With LDA, we obtain for the (100) surface of ReGe2 (space group C2/m) (4.0 Å film) (remark: doubtful: it includes the strain energy of another functional's geometry) a surface energy of 1.9 J/m2.
Calculations on an atomically thin sheet of beta-InSe (3 layers) with PBE0@PBE yield an ionization energy of 6.2 eV.
With r²SCAN+D3(BJ), we obtain for the point defect V_Na⁰ in NaTiO₂ (space group R3m) (28-atom cell) a density of states within about 0.4 eV of the Fermi level of 0.443 states/eV per atom.
With PBEsol, we obtain for HfAl₃ (space group C2/m) a lattice constant a of 5.607 Å, a lattice constant b of 5.608 Å and a lattice constant c of 8.986 Å.
Calculations on TiCu6Al (space group Pmm2) with r2SCAN yield a lattice constant a of 4.276 Å, a lattice constant b of 5.107 Å, a lattice constant c of 4.524 Å, a density of 7.667 g/cm³, a mean distance to the nearest neighbour of 2.524 Å and a mean distance from Al to its 12 nearest neighbours of 2.593 Å.
With r2SCAN, we obtain for an atomically thin sheet of Al₃In₂GaTe₃Se₃ a mean distance to the nearest neighbour of 2.524 Å, a height between the outermost atoms of 5.352 Å, a lattice constant a of 6.913 Å, a lattice constant b of 6.935 Å, a mean distance from In to its 4 nearest neighbours of 2.754 Å and a mean distance from Al to its 4 nearest neighbours of 2.564 Å.
With vdW-DF, we obtain for NbCr₂Ga (space group Ama2) a density of states within about 0.4 eV of the Fermi level of 0.883 states/eV per atom.
With GFN1-xTB (tight binding), we obtain for the point defect As_Se (site 3 of 6) in ordered W₀.₇₅Mo₀.₂₅S₀.₅Se₁.₅ (space group P3m1) (16.7% As) a calculated gap between filled and empty levels of 0.000 eV.
Calculations on the (010) surface of Fe3CoPdNi (space group Cm) (3.6 Å film) with r2SCAN yield a net moment of 2.1 μB/atom.
With PBEsol, we obtain for VNbSe₄ (space group Cmmm) a volume of 21 Å³/atom.
Calculations on MgPb₂Br₆ (space group P-31m) with r2SCAN yield an energy of formation of -1.3 eV/atom.
With PBEsol, we obtain for the (010) surface of Ca2Si2As3Br3 (space group Cm) (6.2 Å film) a mean distance to the nearest neighbour of 2.497 Å, a distance between the film's outermost nuclei of 7.346 Å and a shortest distance between two atoms of 2.188 Å.
With PBE, we obtain for the (010) surface of Ag3O4 (space group P21/c) (4.6 Å film) a work function of 6.4 eV.
Calculations on a (11-20) slab of GeS (space group R3m) (7.5 Å film) with PBE yield an ionization energy of 5.1 eV. As measured, GeS (orthorhombic (GeS-type, Pnma)) has an ionisation energy of 5.7 eV (photoemission).
Calculations on SiSSe (space group P3m1) with HSE03 yield a calculated smallest direct gap of 2.049 eV.
Calculations on ordered Na₀.₅Li₀.₅TaO₃ (space group R3) with MACE-MPA-0+D3(BJ) (machine-learned potential) yield a bulk modulus of 124 GPa.
With HSE03, we obtain for an atomically thin sheet of ordered MoSe₀.₅S₁.₅ an electron affinity of 4.1 eV.
Calculations on the point defect In_Sn (site 2 of 4) in La₃Sn₇ (space group Cmmm) (7.14% In) with PBE yield a density of states within about 0.4 eV of the Fermi level of 0.552 states/eV per atom.
Calculations on Ta6HgSn (space group Pm-3) with PBE (remark: doubtful) yield a density of states within about 0.4 eV of the Fermi level of 1.187 states/eV per atom.
With HSE06@PBE, we obtain for a (001) slab of Na₃PS₄ (about 14 Å thick (on the ordered crystal's own axes), with Se for the outermost S) an electron affinity of 3.2 eV.
With PBEsol, we obtain for ordered TiSi₀.₅Ge₀.₅ (space group Pmmm) a lattice constant a of 3.629 Å, a lattice constant b of 3.769 Å and a lattice constant c of 4.343 Å.
With LDA, we obtain for a neutral Mg vacancy in Sr2MgWO6 (space group I4/m) (40-atom cell, from the pure elements) a defect formation energy of 10.0 eV.
With PBE, we obtain for Be3ZnS2Te2 (space group R3m) a bulk modulus of 65 GPa.
With RPBE, we obtain for the (11-20) surface of rhombohedral LaGaO3 (space group R-3c) (5.6 Å film) an electron affinity of 2.5 eV.
Calculations on HfTa₂NbO₈ (space group Imm2) with PBEsol yield a density of states within about 0.4 eV of the Fermi level of 0.385 states/eV per atom.
Calculations on an atomically thin sheet of H₄FeMnO₄ (space group P2/m) (1 layer) with LDA (remark: not the ground state; doubtful) yield a work function of 1.9 eV.
With PBEsol+U, we obtain for a (100) slab of TiSnO₄ (space group I-4m2) (7.8 Å film) an electron affinity of 4.6 eV.
Calculations on Sr₂CuO₂I₂ (space group I4/mmm) with PBE+D3(BJ) yield a density of states within about 0.2 eV of the Fermi level of 0.151 states/eV per atom.
With PBE+D3(BJ), we obtain for In₅GaSe₆ (space group Cm) a calculated band gap of 0.3 eV.
Calculations on the (100) surface of PtNi5 (space group Cmmm) (5.4 Å film) with PBE yield a calculated band gap of 0.0 eV.
Calculations on Cd₃SSe₂ (space group P-3m1) with MACE-MPA-0 (machine-learned potential) yield a volume of 23 Å³/atom.
Calculations on TaVN₂ (space group P-6) with r2SCAN yield a density of states within about 0.4 eV of the Fermi level of 0.203 states/eV per atom.